| Compound | Space group | System | Theory | Remark | Result | experiment |
|---|---|---|---|---|---|---|
| orthorhombic perovskite strontium plumbate | - | r2SCAN-optimized structure | G₀W₀@r2SCAN, plus r2SCAN's shift by spin-orbit coupling | - | calculated minimum direct energy gap 1.56 eV | band gap = 1.76 eV (optical) |
| rhombohedral C2CaK2O6 | R-3m, no. 166 | - | r2SCANh | - | elastic stiffness coefficient c33 54.9 GPa; elastic stiffness coefficient c44 14.1 GPa; elastic stiffness coefficient c66 44.4 GPa | - |
| rock-salt RbBr | Fm-3m | - | PBE+D3 | - | V/N 40.8 A^3/atom | volume = 40.65 Å³/atom (diffraction) |
| CuInTe2 | I-42d | - | PBE+D3 | - | lattice parameter a 6.202 Å; c-axis lattice parameter 12.433 Å | a = 6.184, c = 12.371 Å (X-ray diffraction) |
| orthorhombic Mn2SiO4 (manganese orthosilicate) | Pnma, no. 62 | - | BEEF-vdW | - | lattice parameter a 10.757 Å; unit cell dimension b 6.302 Å; c-axis lattice parameter 4.967 Å | a = 10.6, b = 6.258, c = 4.903 Å (diffraction, on the paper's own axes) |
| orthorhombic MnGeO3 (manganese metagermanate) | Pbca, no. 61 | - | GGA-PBE | in its own antiferromagnetic order | net spin moment 0.00 μB/atom | - |
| hexagonal Mo3Ni2O8 | P63mc, no. 186 | - | vdW-DF3-opt2 | - | lattice parameter a 5.757 Å; c-axis lattice parameter 9.734 Å | a = 5.747, c = 9.863 Å (15 K, neutron powder diffraction) |
| orthorhombic S3TaTl | Pnma, no. 62 | r2SCAN-optimized structure | G₀W₀@r2SCAN | - | calculated band-gap energy 1.41 eV | band gap = 0.78 eV (chain structure of edge-sharing double octahedra, powder, optical measurement) |